First-principles data

Compound & Space group & Case & Functional & Remark & Result & measured \\
\hline
B11 ZrAg & - & -1.5% (100) biaxial strain & r²SCAN & - & N(E) within ~0.2 eV of E_F 0.542 states/eV per atom; average Fermi velocity 4.981 10⁵ m/s; E_strained − E_unstrained 4.149 meV/atom; mean in-plane stress σ_∥ (positive = tensile) -2.209 GPa & - \\
cubic Ti₃Pt & Pm3̄n & +1.5% [111] uniaxial strain & r²SCAN & - & N(E) within ~0.2 eV of E_F 1.164 states/eV per atom & - \\
hexagonal ZrSi₂C₃ & P6₃mc & - & PBE & - & lowest zone-centre optic mode frequency (negative when imaginary) -39.03 cm-1 & - \\
orthorhombic GaB₃N₃Sb & Pmm2 & - & r²SCAN+D3(BJ) & - & N(E) within ~0.2 eV of E_F 0.099 states/eV per atom & - \\
cubic AgZn & Pm3̄m & with the lattice vectors of MnZn & PBEsol & without LO-TO splitting & highest Γ-point phonon frequency 240 cm-1 & - \\
hexagonal Nb₅N₆ & P6₃/mcm & - & MACE-MPA-0 (machine-learned potential) & - & average volume per atom 11.3 Å³/atom & volume = 11.02 Å³/atom (diffraction) \\
rhombohedral RbSn₂Sb₃O₁₂ & R3̄ & - & MACE-MPA-0 (machine-learned potential) & - & bulk modulus B 29 GPa & - \\
alpha-alane (AlH₃) & - & -0.75% (101̄0) biaxial strain & PBEsol & without LO-TO splitting & highest Γ-point phonon frequency 1945 cm-1 & - \\
rhombohedral GaSc₃O₆ & R3 & -0.5% (0001) biaxial strain & GW (G0W0@PBE) & - & computed energy gap 6.53 eV & - \\
KBaTiBiO6 & F-43m & at 12 GPa & PBEsol+D3(BJ)-ATM & - & average electron effective mass 0.36 mₑ & - \\
WMoS4 & Pmma & at 1 GPa & GFN1-xTB (tight binding) & - & hole effective mass (harmonic mean over directions) 0.780 mₑ & - \\
trigonal WMoSe₂Te₂ & P3m1 & +1% (0001) biaxial strain & MS2 & doubtful & average electron effective mass 0.58 mₑ & - \\
orthorhombic Al₂SeS & Pmn2₁ & - & LDA & - & computed energy gap 1.64 eV & - \\
tetragonal Gd₂O₂Te & I4/mmm & - & r²SCAN & - & hole effective mass (harmonic mean over directions) 0.436 mₑ; maximum site-projected spin moment 6.754 Bohr magnetons & - \\
orthorhombic TiWO₅ & Pmm2 & +0.8% [010] uniaxial strain & r²SCAN & - & E_strained − E_unstrained 0.528 meV/atom; axial stress under uniaxial loading (tensile positive) 1.808 GPa & - \\
tetragonal CsPbI₃ & - & - & PET-MAD-S 1.6 (machine-learned potential) & - & average volume per atom 49.2 Å³/atom & CsPbI3 (Pnma): volume = 47.46 Å³/atom (295 K, diffraction) \\